Calculated properties

Calculations on a 2D form of trigonal SSeZr in P3m1, no. 156 (5-layer slab) with HSE06@PBE (remark: doubtful: the k-mesh, or the interpolation on it, may be too coarse) yield a calculated smallest direct gap of 2.090 eV.

With PBE0, we obtain for the (100) surface of SrCaTi2O6 in I-42m (10.9 Å film) a calculated smallest direct gap of 4.854 eV.

With revPBE+D3(BJ)+SOC, we obtain for Ga2SeS in R3m a calculated smallest direct gap of 1.239 eV.

With PBE, we obtain for rhombohedral AlO4ScZn in R3m, no. 160 a calculated smallest direct gap of 3.572 eV.

With PBE, we obtain for the (010) surface of monoclinic Al5As4GaP2 in Cm, no. 8 (film 12.0 angstroms in thickness) a calculated smallest direct gap of 1.522 eV.

With HSE03, we obtain for the (11-20) surface of rhombohedral ordered PbSe0.5Te0.5 in R-3m, no. 166 (film 8.8 angstroms in thickness) a calculated smallest direct gap of 1.244 eV. When bulk PbSe0.5Te0.5 (alloy, Fm-3m) is measured, the band gap is 0.3 eV (300 K, optical gap).

Calculations on the (0001) surface of hexagonal K3P in P6_3/mmc, no. 194 (film 10.1 angstroms in thickness) with PBEsol yield a calculated smallest direct gap of 0.364 eV.

With LDA, we obtain for 3R-MoS2 in R3m, no. 160 a calculated smallest direct gap of 1.771 eV.